| formula | symmetry | case | measured | theory | result |
|---|---|---|---|---|---|
| hexagonal NbSi2 | - | (11-22) surface plane | NbSi2 (P6222): work function 4.19 eV (298 K) | DFT (r2SCAN) | work function 4.48 eV |
| MoMg3N4 | Pmn2_1, orthorhombic | - | - | r²SCAN+rVV10 | ΔE_f -1.03 eV/atom |
| SmTiGe | I4/mmm | - | volume 21.49 Å³/atom (diffraction) | DFT (r2SCAN) | mean atomic volume 22.1 Å³/atom |
| Au2SrSiSe4 | C222_1, orthorhombic | - | - | r²SCAN+rVV10 | mean atomic volume 25.2 Å³/atom |